| formula | symmetry | system | expt. | method | remark | result |
|---|---|---|---|---|---|---|
| triclinic C4H8N3O4As | P1 | at 0.5 gigapascals | - | r2SCAN+D3(BJ) | doubtful | lattice constant b 6.285 Å |
| C12H6Te6 | C2/c | - | - | r2SCAN+D3(BJ) | doubtful | lattice constant b 9.124 Å |
| Hf3S4Se2 | - | two-dimensional structure | - | DFT-PBEsol | doubtful | lattice constant b 18.84 Å |
| ZnV2O6 | C2 | -3% uniaxial strain along [100] | unstrained ZnV2O6 (C2): density 4350 kg/m³ | DFT-PBEsol | - | lattice constant b 3.533 Å; density 3.957 g/cm³; mean distance to the nearest neighbour 1.735 Å; mean transverse strain -1.685 % |
| triclinic H3Se2 | P1 | - | - | HSE06+D3 | - | lattice constant b 5.659 Å; lattice constant c 7.888 Å; density 2.804 g/cm³; mean distance to the nearest neighbour 1.473 Å; shortest distance from Se to its first shell of neighbours 1.467 Å; longest distance from Se to its first shell of neighbours 1.479 Å |
| orthorhombic arsenic trifluoride | Ama2 | - | - | HSE06+D3 | doubtful: two programs disagree under rev-vdW-DF2 | lattice constant b 7.453 Å; lattice constant c 5.113 Å; mean distance from the As site to its 3 nearest neighbours 1.748 Å |
| orthorhombic tin monoxide | Pmn2_1 | (100) in-plane biaxial strain of -0.5% | - | r2SCAN+D3(BJ) | doubtful | lattice constant b 5.713 Å; lattice constant c 4.025 Å |
| monoclinic ZnV2O2F8 | C2/m | at 1 gigapascals | - | rev-vdW-DF2 | doubtful | lattice constant b 6.493 Å |
| orthorhombic AgAsF4 | Pmn2_1 | - | - | DFT-PBEsol | doubtful | lattice constant b 6.074 Å |
| monoclinic C6H8N2O2 | P2_1/c | - | a = 3.997, b = 8.918, c = 8.925 Å (single crystal, 173 K, single-crystal X-ray diffraction, on the paper's own axes) | r2SCAN+D3(BJ) | - | lattice constant b 8.885 Å; lattice constant c 8.806 Å; density 1.531 g/cm³; mean distance to the nearest neighbour 1.163 Å; β of the conventional cell 101.8 °; shortest distance from C to its first shell of neighbours 1.082 Å |
| monoclinic Pb4Sn3S6Se | Cm | uniaxially strained by +1% along [010] | - | DFT-HSE06 | - | lattice constant b 4.229 Å; density 6.521 g/cm³; mean distance to the nearest neighbour 2.796 Å |
| monoclinic HFeOSe | Pm | (010) in-plane biaxial strain of -3% | - | DFT-r2SCAN | doubtful: two programs disagree under PBEsol | lattice constant b 3.167 Å; longest distance from Fe to its first shell of neighbours 2.046 Å |
| monoclinic C8H7SbTe2 | P2_1 | (001) in-plane biaxial strain of -1.5% | - | r2SCAN+D3(BJ) | - | lattice constant b 11.08 Å; lattice constant c 12.08 Å; density 3.179 g/cm³; mean distance to the nearest neighbour 1.313 Å |
| n-butane (C4H10) | - | - | a = 5.708, b = 5.174, c = 7.87 Å (65 K, neutron powder diffraction, on the paper's own axes) | HSE06+D3 | doubtful: two programs disagree under rVV10 | lattice constant b 5.115 Å; lattice constant c 7.786 Å |
| C8H7NO2 | P21 | at 0.5 GPa | - | r2SCAN+D3(BJ) | - | lattice constant b 7.007 Å; lattice constant c 12.17 Å; density 1.550 g/cm³; mean distance to the nearest neighbour 1.130 Å; shortest distance from O to its first shell of neighbours 1.225 Å; longest distance from O to its first shell of neighbours 1.227 Å |
| Mn5Fe3 | Cmmm | - | - | DFT-PBEsol | - | lattice constant b 6.877 Å; density 9.046 g/cm³ |